Calculated properties

CsLaSnH (Cmcm), (010) surface by r2SCAN => work function φ 1.8 eV
(10-11) Ti5Si3 surface (P63/mcm, No. 193) by r2SCAN => work function φ 3.5 eV; vs observed: Ti5Si3 (P63/mcm): work function = 3.71 eV
(10-10) Ta6C2N surface (P-31m, No. 162) by r2SCAN => work function φ 3.3 eV
Y2Fe (I4/mcm), (100) surface by PBE => work function φ 2.5 eV
(311) Cu surface (Fm-3m, No. 225) by r2SCAN => work function φ 4.5 eV; vs observed: work function = 4.42 eV ((311) face)
(0001) BaSi2 surface (P6/mmm, No. 191), alternative termination by PBE => work function φ 2.1 eV
(101) NiCsAs surface (Pnma, No. 62) by r2SCAN => work function φ 1.8 eV
(001) Ta3Ba2Na2O10 surface (I4/mmm, No. 139) by r2SCAN => work function φ 2.5 eV
(100) Ta4N5 surface (I4/m, No. 87) by PBE => work function φ 3.8 eV
(100) Sn2Pt2Ac surface (I4/mmm, No. 139) by r2SCAN => work function φ 4.1 eV
PtGa4 (P4/mmm), (001) surface by r2SCAN => work function φ 4.1 eV
(021) InAu3 surface (Pmmn, No. 59) by r²SCAN+rVV10 => work function φ 4.8 eV